Calculated properties

NaBiF2Br2 (space group P4mm, #99), ε_biax = +1% in the (001) plane
functional: GGA-PBEsol
remark: without LO-TO splitting
ω_max(Γ): 283 1/cm

Fe2Pd (space group P-6m2, #187)
functional: EAM (force field)
elastic tensor component C44: 36.09 GPa
Poisson's ratio (Voigt–Reuss–Hill average): 0.358
polycrystalline P-wave velocity: 4.566 km/s
transverse elastic wave velocity in the polycrystal: 2.148 km/s
Θ_D (elastic): 306.8 K

Cu6CdCl8 (space group Fm-3m, #225)
functional: GGA-PBE
density ρ: 4.647 g/cm3
avg. NN distance r_NN: 2.591 Å
lattice parameter a: 10.36 Å
mean distance between the copper site and the 6 closest atoms: 2.589 Å

InTe (space group P63/mmc)
functional: LDA
Voigt–Reuss–Hill shear modulus: 14.80 GPa
Hill-averaged Young's modulus: 37.84 GPa
elastic tensor component C11: 58.78 GPa
elastic tensor component C12: 20.38 GPa
elastic tensor component C13: 14.58 GPa

antiferrodistortive strontium titanium trioxide, +3% [001] uniaxial strain
functional: GGA-PBEsol
lattice parameter a: 5.450 Å
c lattice constant: 8.050 Å
density ρ: 5.097 g/cm3
avg. NN distance r_NN: 2.093 Å
minimum first-shell coordination distance d_min of O: 1.942 Å
longest O–X distance (X = first-shell neighbor): 2.013 Å
measured: unstrained SrTiO3 (Pm-3m): density 5.123 g/cm³ (298 K); unstrained SrTiO3 (tetragonal, I4/mcm): a = 5.51, c = 7.798 Å (below 105 K)

TeMoS6 (space group P4/mmm, #123), at a pressure of 4 GPa
functional: vdW-DF-C09
remark: doubtful
near-Fermi-level density of states (DOS, window half-width ≈ 0.2 eV): 0.707 states/eV per atom

PtNi3Al4 (space group P4/mmm, #123), ε_biax = +1% in the (100) plane
functional: PET-OMat-S (machine-learned potential)
strain energy E_s: 0.937 meV atom⁻¹
direction-averaged in-plane stress σ_ip (positive for tension): 1.168 GPa

PdSbI (space group Pca2_1, #29), ε_biax = -3% in the (001) plane
functional: PBE+D3(BJ)
volume: 25 Å³ per atom

L10-ordered iron palladium, at a pressure of 10 GPa
functional: r²SCAN
volume: 13 Å³ per atom

Ag2CuAl (space group Pmm2, #25)
functional: SevenNet-l3i5 (machine-learned potential)
ΔE_f: -0.1 eV atom⁻¹

Pb2TiSnO6 (space group P4/mmm, #123)
functional: r²SCAN
remark: doubtful
electron band mass: 0.77 m0

ordered Ga0.25In0.75N (space group P-43m, #215)
functional: GGA-PBE
remark: without LO-TO splitting
ω_max(Γ): 563 1/cm

chalcopyrite zinc germanium diarsenide
functional: GGA-PBEsol
volume: 22 Å³ per atom
measured: volume 22.40 Å³/atom (diffraction)

MgYGaSnN4 (space group Pm)
functional: GGA-PBEsol
bulk modulus: 129 GPa

Fe4Ta2O9 (space group P-3c1), -0.75% biaxial strain in the (0001) plane
functional: MACE-MPA-0 (machine-learned potential)
volume: 12 Å³ per atom

ordered Cu2Sb0.5As0.5 (space group P4mm, #99), ε_biax = +2.25% in the (001) plane
functional: GGA-PBE
lattice parameter a: 4.022 Å
c lattice constant: 5.918 Å
density ρ: 7.820 g/cm3
avg. NN distance r_NN: 2.539 Å
minimum first-shell coordination distance d_min of Cu: 2.532 Å
longest Cu–X distance (X = first-shell neighbor): 2.846 Å

WReO6, sheet, +4.8% biaxial strain in its plane
functional: r²SCAN
strain energy E_s: 80.27 meV atom⁻¹
average in-plane stress (tensile positive): 13.91 N/m

LuFe6Ge3Si3 (space group P-6m2, #187)
functional: GGA-PBE
magnetic moment per atom: 0.5 Bohr magnetons per atom

potassium metaplumbate (space group Cmcm, #63)
functional: HSE06@PBE
calculated E_g^dir: 2.675 eV

NbMnP (space group Pnma, #62)
functional: GGA-PBE
calculated lowest unoccupied minus highest occupied band energy on the Brillouin-zone sampling grid (can exceed the band gap, 0 if smaller than 0.1 eV): 0.00 eV

Y3Au3Sb4 (space group I-43d), +1.2% biaxial strain in the (001) plane
functional: PET-MAD-S 1.6 (machine-learned potential)
volume: 25 Å³ per atom
measured: unstrained Y3Au3Sb4 (I-43d): volume 23.66 Å³/atom (diffraction)

cubic aluminium antimonide
functional: PW91
volume: 30 Å³ per atom
measured: volume 28.86 Å³/atom (diffraction)

Ca2ZrTiO6 (space group P4/mmm)
functional: GGA-PBEsol
lowest zone-center optical phonon frequency (negative if imaginary): -216.8 1/cm

GeSiO4 (space group F-43m)
functional: rigid-ion Morse (force field)
remark: without LO-TO splitting
ω_max(Γ): 1112 1/cm

CuZnSSe (space group P3m1, #156), ε_biax = +1% in the (10-10) plane
functional: GGA-PBE
volume: 21 Å³ per atom

cubic perovskite caesium cadmium fluoride, ε_biax = -1.6% in the (001) plane
functional: LDA
volume: 17 Å³ per atom

Ge2SSe (space group Pmn21), +1.2% shear strain between [100] and [001]
functional: GW (G₀W₀@PBE)
calculated E_g^dir: 1.592 eV
measured: unstrained Ge2SSe (alloy, Pnma): smallest direct gap 1.38 eV (polarised absorption and photoreflectance)

FeSi (space group P63/mmc), started as wurtzite
functional: GGA-PBE
magnetic moment per atom: 0.8 Bohr magnetons per atom
measured: FeSi (phase not stated): saturation moment per atom 0.1 μB (5 K, disordered alloy, per Fe atom, magnetisation measurements)

CuAl2O2S2 (space group Imma), +1% uniaxial strain along [010]
functional: SevenNet-l3i5 (machine-learned potential)
strain energy E_s: 0.325 meV atom⁻¹
uniaxial stress (tension positive): 0.792 GPa

elemental tin (space group P6_3/mmc, #194)
functional: r²SCAN
volume: 35 Å³ per atom
measured: Sn (I41/amd): volume 27.06 Å³/atom (298 K, diffraction)

BaBiO2Cl (space group Cmcm), +2% biaxial strain in the (001) plane
functional: LDA
volume: 21 Å³ per atom

AlB3N2P2 (space group P3m1, #156)
functional: SevenNet-0 (machine-learned potential)
remark: without LO-TO splitting
ω_max(Γ): 871 1/cm